DFT results

AgTlGeBr6 in No. 149; BLYP; mean atomic volume 37.3 Å3/atom
ZnTe (zinc telluride) in No. 181; evGW0@PBEsol; calculated smallest direct gap 1.200 eV [lab value: ZnTe (cubic, F-43m): band gap 2.26 eV (300 K)]
MgSnO3 (magnesium metastannate) in No. 11, (001) in-plane biaxial strain of -3%; r2SCAN; calculated band-gap energy 2.04 eV [lab value: MgSnO3 (phase not stated): optical gap 3.38 eV (film, direct allowed, spray-deposited from 1:1 Mg:Sn solution, annealed at 500 C, Tauc plot)]
Li4OBr2 in No. 139, under uniaxial strain of +0.75% in the [110] direction; PET-MAD-S 1.6 (machine-learned potential); lowest Γ-point phonon frequency excluding acoustic modes (imaginary reported as negative) 86.80 cm-1
SnPbSe2 in No. 186; BEEF-vdW; formation energy per atom -0.42 eV atom⁻¹
Ta2Ru3In in No. 123; PET-MAD-S 1.6 (machine-learned potential); shear modulus (VRH average) 69.59 GPa; Hill-averaged Young's modulus 184.0 GPa; stiffness matrix element C11 271.7 GPa; stiffness matrix element C12 166.2 GPa; stiffness matrix element C13 126.4 GPa; stiffness matrix element C33 202.2 GPa
Fe2CuAl3 in P4/mmm, -0.75% uniaxial strain along [110]; r2SCAN; lowest Γ-point phonon frequency excluding acoustic modes (imaginary reported as negative) 153.4 cm-1
ordered Mg0.75Cd0.25S0.75Se0.25 in No. 8; HSE06; calculated smallest direct gap 3.385 eV
ordered Ba1.5Ca0.5SnBi in No. 69; r²SCAN+SOC (remark: doubtful: it includes the strain energy of another functional's geometry); energy of mixing ΔE_mix (reference states: Ca2SnBi and Ba2SnBi, both in space group P4/mmm) 41.36 meV atom⁻¹
AgTaCl6 in R-3, at 1.5 GPa; HISS; lowest Γ-point phonon frequency excluding acoustic modes (imaginary reported as negative) 46.35 cm-1
zinc-blende HgSe in F-43m, -2% biaxial strain in the (110) plane; PBEsol+D3 (remark: without LO-TO splitting); top zone-centre optical mode 147 cm-1 [lab value: unstrained HgSe (F-43m): highest zone-centre phonon 133 cm⁻¹ (90 K, Raman scattering)]
La4Rh4AgAu in C2/m; r2SCAN; calculated band-gap energy 0.00 eV